DFT results

hybrid DFT (HSE06) predicts that Pt3Ru3GeSi2 in P-62m has an atomic volume of 14.1 A^3/atom.
DFT (r2SCAN) predicts that SrCaSn$_{4}$Se$_{6}$ in C2/m (remark: doubtful) has a direction-averaged n(0) of 3.821.
DFT (PBEsol) gives Ti4GeSiC2 in P-6m2 an E$_{f}$ of -0.90 eV atom⁻¹.
DFT (PBEsol) gives NbVMo$_{2}$Se$_{8}$ in Pmm2 (remark: doubtful: it includes the strain energy of another functional's geometry) an E$_{f}$ of -0.71 eV atom⁻¹.
DFT (LDA) gives MgAl$_{3}$O in Pm$\bar{3}$m a DOS within ~0.2 eV of E$_{F}$ of 0.719 states/eV per atom.
DFT (PBEsol) gives TiMo$_{2}$ in Cmmm an atomic volume of 15.3 A^3/atom.
optB88-vdW gives ZrTiPbO$_{2}$ in Cmcm (remark: doubtful: it includes the strain energy of another functional's geometry) an E$_{f}$ of -2.11 eV atom⁻¹.
GW (G0W0@r²SCAN) gives Ba$_{2}$CuAgCd$_{2}$S$_{5}$ in Cm (+2.25% (001) biaxial strain, out-of-plane dimension fixed) a calculated bandgap of 1.70 eV.
DFT (PBEsol) gives Ba$_{2}$Er$_{2}$O$_{5}$ in C2/m ((010) biaxial strain, ε = +2.25%) a maximum distance from O to its first-shell neighbors of 3.098 Å and an out-of-plane strain normal to (010) of -2.455 %.
DFT (r2SCAN) gives Ti$_{3}$Pt$_{3}$Ge$_{2}$C in I$\bar{4}$m2 (remark: without LO-TO splitting) a highest-frequency Γ mode without LO–TO splitting of 332 cm^-1.
DD-r²SCANH predicts that HfSi$_{2}$GeO$_{8}$ in Cmm2 (at p = 3 GPa) has a calculated direct band gap of 6.020 eV.
DFT (r2SCAN) predicts that NiCuAs$_{2}$ in P$\bar{3}$m1 has a crystallographic density D$_{x}$ of 7.518 g/cm3, an average nearest-neighbour interatomic distance of 2.435 Å, a unit-cell parameter a of 3.730 Å, a lattice constant c of 4.989 Å and an average As-site bond length (6 nearest neighbors) of 2.492 Å.
HISS gives Ti$_{4}$C in Pm$\bar{3}$m an atomic volume of 14.8 A^3/atom.
DFT (PBEsol) gives MgFeF6 in R-3 a spin polarisation in the vicinity of the Fermi level of 99.29 % and a highest spin magnetic moment among all atomic sites of 3.164 μ_B.
DFT (r2SCAN) gives CrCl$_{3}$ in R$\bar{3}$c a crystallographic density D$_{x}$ of 3.196 g/cm3, an average nearest-neighbour interatomic distance of 2.362 Å, a unit-cell parameter a of 5.949 Å, a lattice constant c of 16.11 Å and an average Cr-site bond length (6 nearest neighbors) of 2.362 Å. In experiments on CrCl3 (hexagonal), the density is 2.87 g/cm³ (298 K).
PET-MAD-S 1.6 (machine-learned potential) predicts that HfZr$_{2}$TiN$_{4}$ in P$\bar{6}$m2 has a C44 of 146.1 GPa, a ν (Hill average) of 0.203, a polycrystalline longitudinal sound velocity of 7.390 km s⁻¹, a polycrystalline transverse sound velocity of 4.513 km s⁻¹ and an elastic-constant Debye temperature T$_{D}$ of 661.5 K.
hybrid DFT (HSE06) predicts that C49-TiSi$_{2}$ (under uniaxial strain of +3% in the [001] direction) (remark: without LO-TO splitting) has a highest-frequency Γ mode without LO–TO splitting of 451 cm^-1.
DFT (LDA) gives Mo4CuGa in I422 (on the lattice of Ta4CuGa) a calculated bandgap of 0.00 eV.
hybrid DFT (HSE06) gives Ti$_{2}$RhPtZn$_{2}$ in P$\bar{6}$m2 a C33 of 293.4 GPa, a C44 of 23.19 GPa, a ν (Hill average) of 0.383, a polycrystalline longitudinal sound velocity of 4.797 km s⁻¹, a polycrystalline transverse sound velocity of 2.087 km s⁻¹ and an elastic-constant Debye temperature T$_{D}$ of 287.1 K.
PET-OMat-S (machine-learned potential) gives TaNi$_{2}$ in Cmmm an atomic volume of 13.1 A^3/atom. Experimentally, TaNi2 (I4/mmm) has a volume of 13.23 Å³/atom (diffraction).
DFT (r2SCAN) predicts that Sn$_{3}$PbSi$_{2}$ in Imm2 has a lowest zone-center optical phonon frequency (negative if imaginary) of 34.63 cm^-1.
PET-OMAD-S (machine-learned potential) predicts that GaAl3N4 in Cm (-1% biaxial strain in the (001) plane) has an atomic volume of 10.6 A^3/atom.
GFN1-xTB (tight binding) gives In$_{4}$GaAlP$_{6}$ in P3m1 a C44 of 22.39 GPa, a ν (Hill average) of 0.320, an empirically estimated Vickers hardness of 4.300 GPa, a polycrystalline longitudinal sound velocity of 5.088 km s⁻¹, a polycrystalline transverse sound velocity of 2.620 km s⁻¹ and an elastic-constant Debye temperature T$_{D}$ of 299.7 K.
DFT (PBEsol) gives CrGe$_{2}$ in I4/mmm an E$_{f}$ of -0.03 eV atom⁻¹.